Calculated properties

At the r2SCAN level, KLi2SbSe4 (space group I-42m) shows a mean electronic relative permittivity of 4.855 and a long-wavelength refractive index (mean over directions) of 2.204. According to PBEsol, ceria (CeO2) (+1.5% (111) biaxial strain, out-of-plane dimension fixed) (remark: without LO-TO splitting) has a highest zone-center phonon of 415 cm-1. Experiment gives unstrained CeO2 (cubic fluorite, Fm-3m) a highest zone-centre phonon of 462 cm⁻¹ (powder, Raman spectroscopy). According to r2SCAN, Pd4NiAu (space group P4/mmm, no. 123) has an elastic constant C13 of 162.1 GPa, an elastic constant C33 of 215.7 GPa, an elastic constant C44 of 72.09 GPa, a largest spin moment on one atom of 1.117 μB, a Poisson's ratio (Hill average) of 0.365 and a longitudinal speed of sound in a polycrystal of 4.422 km/s. According to PET-OMat-S (machine-learned potential), In7PAs6 (space group R3m) has a lowest optical phonon at the zone centre (negative if imaginary) of 25.11 cm⁻¹, a mean lattice thermal conductivity at 300 K of 17.57 W/(m K), a lattice thermal conductivity across the c axis at 300 K of 17.47 W/(m K), a lattice thermal conductivity along the c axis at 300 K of 17.79 W/(m K) and a mean lattice thermal conductivity at 300 K with a single isotope of each element of 17.60 W/(m K). At the LDA level, lithium zirconate (space group Cmmm, no. 65) shows a theoretical band gap of 3.47 eV. In the lab, Li2ZrO3 (C2/c) shows a smallest direct gap of 5.5 eV (powder, UV-vis diffuse reflectance). At the PBEsol level, CuAu2 (space group C2/m, no. 12) shows a density of states within about 0.2 eV of the Fermi level of 0.273 states/eV per atom. At the HSE06 level, MgAu2Al (space group Cm, no. 8) shows a theoretical band gap of 0.00 eV. At the r2SCAN level, Sr2SeH2 (space group I4/mmm, no. 139) (+4.5% shear, axes [110] and [001]) shows a theoretical band gap of 2.67 eV. According to PBEsol, ZnLa2SiO6 (space group R-3, no. 148) has a shear modulus (Hill average) of 56.51 GPa, a Young's modulus (Hill average) of 153.6 GPa, an elastic constant C11 of 260.2 GPa, an elastic constant C12 of 159.8 GPa and an elastic constant C13 of 117.6 GPa. At the PET-OMat-S (machine-learned potential) level, Ru2Pt3 (space group R-3m, no. 166) ((0001)-plane biaxial strain: +0.8%) shows a volume of 15.0 Å³/atom. At the r2SCAN+SOC level, Nb6C2ON3 (space group Cm) (+2.4% biaxial strain in the (001) plane) shows a density of states within about 0.4 eV of the Fermi level of 0.152 states/eV per atom, an energy relative to the unstrained cell of 22.11 meV/atom and a mean in-plane stress, positive in tension of 12.25 GPa. At the HSE12 level, Mo5W3 (space group P4/mmm, no. 123) shows a volume of 15.5 Å³/atom. According to PET-OMAD-S (machine-learned potential), SrZnInSi2 (space group Imm2, no. 44) (remark: without LO-TO splitting) has a highest zone-center phonon of 329 cm-1. At the HSE06 level, RbAu3Si (space group R3m, no. 160) shows a volume of 23.7 Å³/atom. According to SevenNet-0 (machine-learned potential), BaSr2CaTe4 (space group Cmmm, no. 65) has a transverse speed of sound in a polycrystal of 1.734 km/s and an elastic Debye temperature of 170.7 K. According to LDA, potassium orthovanadate (space group I-42m, no. 121) ((001)-plane biaxial strain: -2%) has a volume of 18.4 Å³/atom. Experiment gives unstrained K3VO4 (I-42m) a volume of 17.82 Å³/atom (diffraction). According to PBEsol, AuPt2 (space group C2/m, no. 12) has a formation energy of 0.10 eV/atom. At the v2-sregTM level, Hf3Co2In3 (space group P-62m, no. 189) shows a density of states within about 0.2 eV of the Fermi level of 0.490 states/eV per atom. According to HSE06, Ti2V3 (space group Fmmm, no. 69) (remark: without LO-TO splitting) has a highest zone-center phonon of 276 cm-1. At the optPBE-vdW level, MgBeGe2As2P2 (space group C2, no. 5) shows a formation energy of -0.25 eV/atom. At the r2SCAN level, dolomite CaMgC2O6 (remark: without LO-TO splitting) shows a highest zone-center phonon of 1453 cm-1. When it is measured, the highest zone-centre phonon is 1441 cm⁻¹ (295 K, Raman). According to PET-OMat-S (machine-learned potential), LiCa2La3Co3Cu3 (space group C2, no. 5) has a transverse speed of sound in a polycrystal of 1.803 km/s and an elastic Debye temperature of 215.3 K. According to r2SCAN, HfAu4 (space group I4/m, no. 87) (-0.5% [001] uniaxial strain) has a density of states within about 0.2 eV of the Fermi level of 0.243 states/eV per atom. At the r2SCAN level, Cd4SbAsI2 (space group I-4, no. 82) shows a lowest optical phonon at the zone centre (negative if imaginary) of 25.32 cm⁻¹. At the r2SCAN+rVV10 level, SnGe3S4 (space group Pm, no. 6) (+2.4% (001) biaxial strain, out-of-plane dimension fixed) shows an energy relative to the unstrained cell of 7.521 meV/atom and a mean in-plane stress, positive in tension of 2.144 GPa. At the r2SCAN level, RuBiSe (space group P21/c, no. 14) shows a mean distance from the Bi site to its 4 nearest neighbours of 2.773 Å. At the Tersoff (force field) level, Ge3Si (space group P3m1, no. 156) shows a volume of 21.9 Å³/atom. According to HSE06, TaTiB4 (space group P6/mmm) has a density of states within about 0.2 eV of the Fermi level of 0.190 states/eV per atom. At the PBEsol level, yttrium tantalate (space group I41/amd, no. 141) shows a volume of 14.5 Å³/atom. Experimentally, YTaO4 (P2/c) has a volume of 12.21 Å³/atom (diffraction). According to LDA, Y3N2 (space group P-3m1, no. 164) has a density of states within about 0.2 eV of the Fermi level of 0.422 states/eV per atom. At the PET-OMat-S (machine-learned potential) level, Rh7Al (space group Fm-3m, no. 225) shows a volume of 14.0 Å³/atom. At the HSE06 level, HgCu2Bi (space group Pmmn, no. 59) shows a theoretical band gap of 0.00 eV.